Calculated properties

We ran r²SCAN+U on CrCmO₃ (#62) and found that its V/N is 11 A^3/atom.

We ran r2SCAN on CaPd₄In₂Sn (#166) and found that its V/N is 18 A^3/atom.

When Rh₄CuZn₅ (#123) is calculated with r2SCAN, the V/N is 13 A^3/atom.

When Mg5VI12 (C2/m) is calculated with r²SCAN+U+rVV10, the V/N is 34 A^3/atom.

We ran r2SCAN on Fe₃Pd₄Au (#51) and found that its V/N is 14 A^3/atom.

When PtInGa (#189) is calculated with r2SCAN, the V/N is 18 A^3/atom.

When Pt₃Bi₂S₂ (#12) is calculated with r2SCAN, the V/N is 22 A^3/atom. As measured, Pt3Bi2S2 (I213) has a volume of 21.25 Å³/atom (diffraction).

When RbLiCoI₄ (#11) is calculated with r²SCAN+U+rVV10, the V/N is 37 A^3/atom.

We ran r²SCAN+rVV10 on NaPaSe₂ (#166) and found that its V/N is 25 A^3/atom.

When La₃EuHf₄O₁₄ (#166) is calculated with r2SCAN, the V/N is 14 A^3/atom.

When BiTa(P₂O₇)₂ (#14) is calculated with r2SCAN, the V/N is 15 A^3/atom.

We ran r²SCAN+rVV10 on C₆H₆N₂O₄ (#7) and found that its V/N is 9 A^3/atom. As measured, it has a volume of 9.41 Å³/atom (298 K, diffraction).

We ran r2SCAN on SrCaZnSi₃ (#69) and found that its V/N is 22 A^3/atom.

We ran r²SCAN+U on CaCuNiF₆ (#102) and found that its V/N is 13 A^3/atom.

We ran r2SCAN on AgPd2F5 (C2/m) and found that its V/N is 14 A^3/atom.

When Na2AgTiF8 (Cmmm) is calculated with r2SCAN, the V/N is 14 A^3/atom.

We ran r²SCAN+U on olivine FePO₄ (#62) and found that its V/N is 11 A^3/atom. When it is measured, the volume is 11.32 Å³/atom (diffraction).

When Rb₃BaMg₂H₉ (#164) is calculated with r2SCAN, the V/N is 17 A^3/atom.

When LaPtGe₂ (#71) is calculated with r2SCAN, the V/N is 21 A^3/atom.

We ran r2SCAN on Fr₂KPbF₆ (#225) and found that its V/N is 22 A^3/atom.

When C₁₆H₂₄Cl₄N₂Pd (#5) is calculated with r²SCAN+rVV10, the V/N is 11 A^3/atom. Measurements on it find a volume of 11.40 Å³/atom (296 K, diffraction).

We ran r²SCAN+rVV10 on orthorhombic inverse perovskite Sr₃SiO and found that its V/N is 25 A^3/atom. Measurements on it find a volume of 25.54 Å³/atom (diffraction).

When La₂Cu₅Zn₁₂ (#166) is calculated with r2SCAN, the V/N is 16 A^3/atom.

When Ca6Pt5 (Immm) is calculated with r2SCAN, the V/N is 23 A^3/atom.